DFT results

At the LDA level, orthorhombic NiSi [Pnma] (constrained to the PtSi lattice) shows a DOS near E_F (about ±0.4 eV) of 0.384 states/eV per atom. At the GGA-PBEsol level, NiNb2O6 [P-1] shows a formation energy from the elements of -2.20 eV per atom. According to r²SCAN+D3(BJ), trigonal Al₂B₄N₅P [P3m1] (pressurized to 3 GPa) has a lattice parameter along the a axis of 2.838 Å, a unit cell dimension c of 19.01 Å, a ρ of 2.482 g/cm³, an average distance from each atom to its closest neighbor of 1.654 Å, a minimum first-shell coordination distance d_min of Al of 1.646 Å and a first-shell Al bond distance (max.) of 1.659 Å. According to GFN1-xTB (tight binding), tetragonal SnSi₁₁ [P4̄m2] (ε_biax = +1% in the (001) plane) has a computed electronic band gap of 0.35 eV. According to PET-OMat-S (machine-learned potential), cubic AlCoNi [F4̄3m] ((001)-plane biaxial strain: -2.25%, cell clamped out of plane) has a strain-induced change in total energy of 12.62 meV per atom and an average in-plane normal stress (+ tensile, − compressive) of -7.140 GPa. At the PET-OMAD-S+D3(BJ) (machine-learned potential) level, trigonal Ga₄TeSeS₂ [P3m1] (-1% axial strain in the [11̄00] direction) shows an atomic volume of 22.4 Å³ per atom. According to PET-OMat-S (machine-learned potential), trigonal Mg₃HgS₂Te₂ [P3m1] (remark: without LO-TO splitting) has a highest-frequency Γ mode without LO–TO splitting of 358 cm^-1. According to GGA-PBEsol, GeSiO4 [Pmn21] has a computed direct band gap of 2.894 eV. At the r²SCAN level, rhombohedral In₈P₇As [R3] (-1.2% axial strain in the [0001] direction) shows an atomic volume of 23.7 Å³ per atom. According to GGA-PBEsol, trigonal MgGeN₂ [P3m1] has a computed direct band gap of 0.191 eV. Experiment gives MgGeN2 (Pna21) a band gap of 4.28 eV (film, optical transmittance). At the RPBE level, tetragonal SnNbSr₂O₆ [I4/m] shows a formation energy from the elements of -2.50 eV per atom. According to PBE+D3(BJ), trigonal Mo₃NbS₇Se [P3m1] (pressurized to 4 GPa) has an atomic volume of 16.8 Å³ per atom. According to rVV10, Ge2Sc2Te5 [P-3m1] (+2% uniaxial strain along [1-100]) (remark: doubtful) has a m_e* of 0.48 mₑ. At the GFN1-xTB (tight binding) level, rhombohedral AlIn₄P₅ [R3m] shows an atomic volume of 25.4 Å³ per atom. According to PW91, tetragonal Li₄Cl₃Br [P4/mmm] has a m_e* of 0.43 mₑ. At the r²SCAN level, Mg2SSe [P3m1] shows an atomic volume of 24.3 Å³ per atom.